DFT results

Task: estimate the B3LYP result for Ba₇O₃₂W₈Zn in I4̄, tetragonal (without spin polarization).
Answer: calculated least direct gap 5.87 eV and density 6.21 g/cm³

Task: estimate the HSE06 result for FeGaO3 in R-3.
Answer: calculated least direct gap 3.48 eV, density 5.82 g/cm³ and energy above competing phases 44 meV/atom
As measured, FeGaO3 (phase not stated) has a density of 5.53 g/cm³ (Ga(2-x)Fe(x)O3 with x about 1, orthorhombic). As measured, FeGaO3 (rhombohedral, R3c) has a band gap of 2.26 eV (film, nanostructure, UV-vis absorption).

Task: estimate the r²SCAN result for HfIn₃Pd₄ in I4/mmm, tetragonal.
Answer: shear modulus 46 GPa and Young's modulus 124 GPa

Task: estimate the r²SCAN result for the (111) surface of β-MoB in Cmcm.
Answer: work function 4.74 eV

Q: What does derived from HSE06, and from the study of self-trapping (r²SCAN, with the carrier's self-interaction removed), with any spin-orbit correction give for K2Zn2O3 in P21/c?
A: The calculated band gap, with any spin-orbit shift, less the depth of the self-trapped hole's level is 2.34 eV.

Q: What does r²SCAN give for Cu₃SbSe₄ in P4̄3m, cubic?
A: The magnetic moment is 0.00 μB per atom.

Q: What does r²SCAN give for LiPrTiO4 in P4/nmm?
A: The formation energy is -3.29 eV per atom.

Q: What does r²SCAN give for KCuTe2 in P21/c?
A: The magnetic moment is 0.00 μB per atom.

Q: What does learned potential, on a structure that it relaxed and DFT didn't give for the (001) Al₄Co₅Ge surface in P4/mmm, tetragonal?
A: The adsorption energy of H by a learned potential, on a structure that it relaxed and DFT didn't is -0.01 eV.

Q: What does the study of doping limits (r²SCAN+rVV10, against HSE06's band edges) give for Cu₂GeHgSe₂Te₂ in C2, monoclinic?
A: The n-type doping limit below the conduction-band bottom is 0.02 eV, the p-type doping limit above the valence-band top is -0.13 eV and the lower doping limit is -0.13 eV.

Q: What does r²SCAN give for orthorhombic praseodymium orthogallate?
A: The density is 7.33 g/cm³ and the energy above competing phases is -10 meV/atom.
As measured, PrGaO3 (Pnma) has a density of 7.399 g/cm³ (perovskite, from unit-cell volume).

Q: What does r²SCAN+rVV10 give for the (110) As₄Ga₂SiZn surface in I4̄2m, tetragonal?
A: The surface energy is 0.90 J/m².

Task: estimate the r²SCAN+rVV10 result for the (010) Cd₄SeTe₃ surface in Pmm2, orthorhombic.
Answer: surface energy 0.38 J/m²

Task: estimate the r²SCAN result for TmPt2Si in Pnma.
Answer: density 14.36 g/cm³, energy above competing phases -14 meV/atom and states at Fermi level 0.35 per eV per atom

Task: estimate the r²SCAN result for a neutral N vacancy in TiVN in P4/nmm.
Answer: change of the net moment by a vacancy 0.00 μB

Task: estimate the r²SCAN result for AlLa₂Pt₆ in P3̄m1, trigonal.
Answer: formation energy -1.11 eV per atom